First-principles data

optB88-vdW predicts that PrRu4P12 [Im-3] has a length of lattice vector a of 8.138 Å. Measurements on PrRu4P12 (Im-3) find a = 8.042 Å (filled skutterudite).

DFT (PBEsol) predicts that palmierite-type barium orthovanadate has a length of lattice vector a of 5.737 Å and a lattice parameter c of 21.169 Å. Experimentally, it has a = 5.785, c = 21.317 Å (powder X-ray diffraction).

rVV10 predicts that Gd4GaSbS9 [Aea2] has a length of lattice vector a of 13.721 Å, a b-axis lattice constant of 14.061 Å and a lattice parameter c of 14.258 Å. Measurements on it find a = 13.573, b = 13.896, c = 14.098 Å (293 K, diffraction, on the paper's own axes).

RPBE gives strontium indium arsenide (SrIn2As2) [P63/mmc] a length of lattice vector a of 4.354 Å and a lattice parameter c of 18.569 Å. When it is measured, a = 4.222, c = 18.11 Å (hexagonal EuIn2P2 type, single crystal, 200 K, single-crystal X-ray diffraction).

r²SCAN+rVV10 gives Eu2ZnGe2OS6 [P-421m] a length of lattice vector a of 9.316 Å and a lattice parameter c of 6.106 Å. Experimentally, it has a = 9.397, c = 6.159 Å (powder XRD).

AM05 predicts that calcium carbide (CaC2) [I4/mmm] has a length of lattice vector a of 3.841 Å and a lattice parameter c of 6.350 Å. Experiment gives it a = 3.87, c = 6.37 Å (C11 tetragonal).

BLYP predicts that Zr3Al intermetallic [Pm-3m] has a length of lattice vector a of 4.433 Å. Measurements on it find a = 4.392 Å (diffraction).

DFT (r2SCAN) predicts that Na3MoO4Cl [P4/nmm] has a length of lattice vector a of 7.456 Å and a lattice parameter c of 5.304 Å. In the lab, Na3MoO4Cl (P4/nmm) shows a = 7.494, c = 5.341 Å (296 K, diffraction).

PBE0 gives Mn3Al2Si3O12 garnet a length of lattice vector a of 11.612 Å. When it is measured, a = 11.62 Å (291.9 K, X-ray powder diffraction at 18.7 °C).

AM05 predicts that CsCl-type ScPd has a length of lattice vector a of 3.267 Å. In the lab, it shows a = 3.283 Å (experimental lattice constant quoted from earlier work).

revPBE predicts that tetragonal lanthanum oxychloride [P4/nmm] has a length of lattice vector a of 4.159 Å and a lattice parameter c of 7.134 Å. Experimentally, LaOCl (P4/nmm) has a = 4.11, c = 6.87 Å (PbFCl type).

r²SCANh predicts that NbAu2 intermetallic [P6/mmm] has a length of lattice vector a of 4.656 Å and a lattice parameter c of 2.726 Å. When it is measured, a = 4.63, c = 2.73 Å (diffraction).

optB86b-vdW predicts that orthorhombic YF3 [Pnma] has a length of lattice vector a of 6.365 Å, a b-axis lattice constant of 6.880 Å and a lattice parameter c of 4.402 Å. Measurements on it find a = 6.367, b = 6.858, c = 4.393 Å (orthorhombic beta-YF3 type, 293 K, Pnma setting, X-ray diffraction, on the paper's own axes).

DFT (LDA) predicts that Ba2CuTeO6 [C2/m] has a length of lattice vector a of 10.050 Å, a b-axis lattice constant of 5.623 Å, a lattice parameter c of 10.046 Å and a ∠(a, c) of 108.14 degrees.

r²SCAN0 predicts that thallium mercury telluride (Tl2Hg3Te4) [C2/c] has a length of lattice vector a of 13.043 Å, a b-axis lattice constant of 7.355 Å, a lattice parameter c of 14.300 Å and a ∠(a, c) of 116.58 degrees.

vdW-DF3-opt2 predicts that Zr5Sn3 [P63/mcm] has a length of lattice vector a of 8.481 Å and a lattice parameter c of 5.757 Å. Measurements on Zr5Sn3 (P63/mcm) find a = 8.46, c = 5.78 Å (D8_8 type, single crystal, X-ray diffraction).

revPBE+D3 predicts that rock-salt BaS [Fm-3m] has a length of lattice vector a of 6.360 Å. As measured, it has a = 6.385 Å (NaCl type).

rev-vdW-DF2 predicts that orthorhombic calcium silicon nitride has a length of lattice vector a of 5.117 Å, a b-axis lattice constant of 10.187 Å and a lattice parameter c of 14.857 Å. As measured, it has a = 5.123, b = 10.207, c = 14.823 Å (150 K, diffraction, on the paper's own axes).

HSE06+D3 predicts that europium indium arsenide (EuIn2As2) [P63/mmc] has a length of lattice vector a of 4.169 Å and a lattice parameter c of 17.688 Å. Measurements on EuIn2As2 (P63/mmc) find a = 4.207, c = 17.889 Å (single crystal, single-crystal X-ray diffraction).

hybrid DFT (HSE06) predicts that barium samarium indium telluride (Ba2SmInTe5) [Cmc21] has a length of lattice vector a of 4.577 Å, a b-axis lattice constant of 20.521 Å and a lattice parameter c of 14.306 Å. Measurements on Ba2SmInTe5 (Cmc21) find a = 4.535, b = 20.151, c = 14.086 Å (153 K, diffraction, on the paper's own axes).

revPBE+D3 gives Er [P63/mmc] a length of lattice vector a of 3.534 Å and a lattice parameter c of 5.485 Å. Measurements on it find a = 3.539, c = 5.601 Å (hcp, 293 K).

RPBE predicts that AuTeI [P21/c] (remark: it relaxed far from the starting structure) has a length of lattice vector a of 9.515 Å, a b-axis lattice constant of 8.026 Å, a lattice parameter c of 7.534 Å and a ∠(a, c) of 103.64 degrees. Measurements on AuTeI (P21/c) find a = 7.313, b = 7.624, c = 7.255 Å (crystal structure determination, on the paper's own axes).

DFT (PBEsol) predicts that Zn2MoO4(TeO3) [P21] has a length of lattice vector a of 5.152 Å, a b-axis lattice constant of 8.491 Å and a ∠(a, c) of 100.29 degrees.

hybrid DFT (HSE06) predicts that lithium platinum boride (Li2Pt3B) [P4332] has a length of lattice vector a of 6.776 Å. In experiments on it, a = 6.755 Å (filled β-Mn type).